Calculated properties

cesium zirconium telluride (CsZr2Te3) (No. 187) by GGA-PBEsol => average volume per atom 29.0 Å^3/atom
aluminum orthoarsenate (No. 63) by GGA-PBEsol => average volume per atom 10.5 Å^3/atom; vs experimental value: AlAsO4 (P3121): volume = 13.63 Å³/atom (293 K, diffraction)
vacancy-ordered double perovskite rubidium hexachloropalladate(IV) by HSE => average volume per atom 28.6 Å^3/atom; vs experimental value: volume = 27.69 Å³/atom (diffraction)
potassium silver tin sulfide (KAg3SnS4) (No. 23) by r²SCAN => average volume per atom 22.9 Å^3/atom
thallium aluminum selenide (Tl3AlSe4) (No. 121) by r2SCAN+rVV10 => average volume per atom 27.2 Å^3/atom
intermetallic CaPd6Sn (No. 225) by r²SCAN => average volume per atom 16.4 Å^3/atom
potassium magnesium hydride (No. 221) by r²SCAN => average volume per atom 12.7 Å^3/atom; vs experimental value: volume = 13.04 Å³/atom (diffraction)
intermetallic Mg3Rh8In4Sn3 (No. 123), spin-paired calculation by r²SCAN => average volume per atom 17.1 Å^3/atom
rutile tin(IV) oxide by r²SCAN => average volume per atom 12.1 Å^3/atom; vs experimental value: volume = 11.91 Å³/atom (diffraction)
aluminum tungsten nitride (Al3WN5) (No. 1) by r²SCAN => average volume per atom 12.5 Å^3/atom
barium beryllium oxide (BaBe2O3) (No. 166) by r2SCAN+rVV10 => average volume per atom 12.8 Å^3/atom
Pt5SiSb2 (No. 140) by r²SCAN => average volume per atom 18.7 Å^3/atom
iridium platinum aluminum hydride (IrPt3Al4H) (No. 146), spin-paired calculation by r²SCAN => average volume per atom 13.2 Å^3/atom
Li2Al3SbO8 (No. 166) by r²SCAN => average volume per atom 9.7 Å^3/atom
Pb2Cu2Ge3O9 (No. 2), spin-paired calculation by HSE06+D3 => average volume per atom 13.0 Å^3/atom
BaPt(SeO3)2 (No. 12) by r²SCAN => average volume per atom 17.2 Å^3/atom
LiGaI2 (P21/m) by r2SCAN+rVV10 => average volume per atom 36.1 Å^3/atom
EuHCl (P4/nmm) by r²SCAN => average volume per atom 18.6 Å^3/atom
lithium hafnium iodide (Li2HfI6) (No. 148) by r2SCAN+rVV10 => average volume per atom 34.0 Å^3/atom
rhodium lead telluride (Rh2PbTe) (No. 187) by r²SCAN => average volume per atom 20.2 Å^3/atom
antiperovskite Ce3InN, spin-paired calculation by GGA-PBE => average volume per atom 23.7 Å^3/atom
SrTaAsO6 (No. 149) by GGA-PBE => average volume per atom 14.0 Å^3/atom
Cs6LaSc(AsO4)4 (C2/m) by r²SCAN => average volume per atom 18.9 Å^3/atom
lanthanum zirconium selenide (La2ZrSe5) (No. 62) by r²SCAN => average volume per atom 25.3 Å^3/atom
Y2O2(SeO3) (No. 36) by r2SCAN+rVV10 => average volume per atom 14.6 Å^3/atom
barium lead thulium sulfide (BaPb2Tm6S12) (No. 174) by r²SCAN => average volume per atom 24.4 Å^3/atom
lanthanum platinum silicide (LaPtSi3) (No. 107) by r²SCAN => average volume per atom 18.4 Å^3/atom
intermetallic LuCuGa3 (No. 119) by r²SCAN => average volume per atom 17.0 Å^3/atom
magnesium titanium oxide (Mg3Ti2O5) (No. 166) by r²SCAN => average volume per atom 9.3 Å^3/atom
barium magnesium iodide (BaMg2I6) (No. 162) by r2SCAN+rVV10 => average volume per atom 40.7 Å^3/atom
CsCl-type LaCd (No. 221) by GGA-PBE => average volume per atom 30.6 Å^3/atom; vs experimental value: volume = 29.66 Å³/atom (diffraction)
thorium (No. 225) by GGA-PBE => average volume per atom 32.1 Å^3/atom; vs experimental value: volume = 32.86 Å³/atom (diffraction)